Simulation summary

rock-salt GaN in Fm-3m, no. 225, under biaxial strain of +3% in the (110) plane; GGA-PBEsol (remark: without LO-TO splitting); highest Γ-point phonon frequency 218 cm^-1 [experiment: unstrained GaN (F-43m): highest zone-centre phonon 552 cm⁻¹]
solid hydrogen peroxide (HO), under biaxial strain of +0.8% in the (110) plane; LDA (remark: doubtful: the cell may not be fully relaxed; without LO-TO splitting); highest Γ-point phonon frequency 2530 cm^-1
Ca4PtPd in C2/m, no. 12; GGA-PBEsol (remark: without LO-TO splitting); highest Γ-point phonon frequency 198 cm^-1
CsLiMnTe2 in I-4m2, no. 119, under biaxial strain of +0.8% in the (001) plane; HSE (remark: not the ground state; without LO-TO splitting); highest Γ-point phonon frequency 300 cm^-1
KTaO3 in R-3, no. 148; HSE (remark: without LO-TO splitting); highest Γ-point phonon frequency 801 cm^-1 [experiment: KTaO3 (cubic perovskite, Pm-3m): highest zone-centre phonon 838 cm⁻¹ (295 K, infrared reflectance)]
Mn3Ni in Pm-3m; optB86b-vdW (remark: doubtful; without LO-TO splitting); highest Γ-point phonon frequency 263 cm^-1
Ir4NiSi2 in R-3m, no. 166, under biaxial strain of +4.5% in the (0001) plane; PET-OMAD-S (machine-learned potential) (remark: without LO-TO splitting); highest Γ-point phonon frequency 399 cm^-1
Heusler Co2MnSb; r²SCAN (remark: without LO-TO splitting); highest Γ-point phonon frequency 240 cm^-1
Pd9AlIn2 in Immm, no. 71; r²SCAN (remark: without LO-TO splitting); highest Γ-point phonon frequency 247 cm^-1
La3Sb2Se in P-3m1; PET-OMat-S (machine-learned potential) (remark: without LO-TO splitting); highest Γ-point phonon frequency 147 cm^-1
AcLuTe3 in Cmcm, no. 63; r²SCAN (remark: without LO-TO splitting); highest Γ-point phonon frequency 159 cm^-1
rhombohedral BiFeO3 in R3c; PBEsol0 (remark: without LO-TO splitting); highest Γ-point phonon frequency 693 cm^-1 [experiment: highest zone-centre phonon 598.84 cm⁻¹ (R3c, E mode, highest Raman-active mode)]
LaCuAlSi2 in I4mm, no. 107; GGA-PBEsol (remark: without LO-TO splitting); highest Γ-point phonon frequency 355 cm^-1
CaLaGa4 in Imm2; GGA-PBEsol (remark: without LO-TO splitting); highest Γ-point phonon frequency 207 cm^-1
BeAl2SiP4 in I-42m, no. 121; GGA-PBEsol (remark: without LO-TO splitting); highest Γ-point phonon frequency 550 cm^-1
RbMgSbI6 in P312, no. 149, under an applied pressure of 2 GPa; PET-OMAD-S (machine-learned potential) (remark: without LO-TO splitting); highest Γ-point phonon frequency 237 cm^-1
KLuO2 in R3m; r²SCAN (remark: without LO-TO splitting); highest Γ-point phonon frequency 503 cm^-1
Sc4PdNi2Cu in R-3m, no. 166, under biaxial strain of +1% in the (10-10) plane; GGA-PBEsol (remark: without LO-TO splitting); highest Γ-point phonon frequency 258 cm^-1
Pb2SeTe in P4/nmm, no. 129, +2.4% (001) biaxial strain, out-of-plane dimension fixed; r²SCAN (remark: without LO-TO splitting); highest Γ-point phonon frequency 124 cm^-1
Ca4Sn2SeO7 in Pm; r²SCAN (remark: without LO-TO splitting); highest Γ-point phonon frequency 609 cm^-1
Y2SiS in P4/mmm, no. 123, keeping the Y2SiSe lattice; r²SCAN (remark: without LO-TO splitting); highest Γ-point phonon frequency 283 cm^-1
Pt3Cd in P4/mmm, no. 123; SevenNet-l3i5 (machine-learned potential) (remark: without LO-TO splitting); highest Γ-point phonon frequency 166 cm^-1
HgZn7S6Te2 in P3m1, no. 156, under biaxial strain of +1% in the (0001) plane; r²SCAN (remark: without LO-TO splitting); highest Γ-point phonon frequency 334 cm^-1
B5N2P2As in Imm2, no. 44; r²SCAN+D4 (remark: without LO-TO splitting); highest Γ-point phonon frequency 941 cm^-1
Zn2Si in Fm-3m; LDA (remark: without LO-TO splitting); highest Γ-point phonon frequency 258 cm^-1
ZnIn4N4S in R3m, no. 160; PET-OMAD-S (machine-learned potential) (remark: without LO-TO splitting); highest Γ-point phonon frequency 582 cm^-1
Hf3S5Te in P3m1, no. 156; rVV10 (remark: without LO-TO splitting); highest Γ-point phonon frequency 313 cm^-1
HfZrB4 in Pmmm, no. 47; GGA-PBEsol (remark: without LO-TO splitting); highest Γ-point phonon frequency 813 cm^-1
Al6As5Sb in P3m1, no. 156, under biaxial strain of +3% in the (0001) plane; GGA-PBEsol (remark: without LO-TO splitting); highest Γ-point phonon frequency 368 cm^-1
SnPbGe2 in Pmc21, no. 26; r²SCAN (remark: without LO-TO splitting); highest Γ-point phonon frequency 226 cm^-1
HfSn4S10 in C2/m, no. 12; r²SCAN+rVV10 (remark: without LO-TO splitting); highest Γ-point phonon frequency 341 cm^-1
CsNaH4N2 in Pm, no. 6; r²SCAN (remark: without LO-TO splitting); highest Γ-point phonon frequency 3475 cm^-1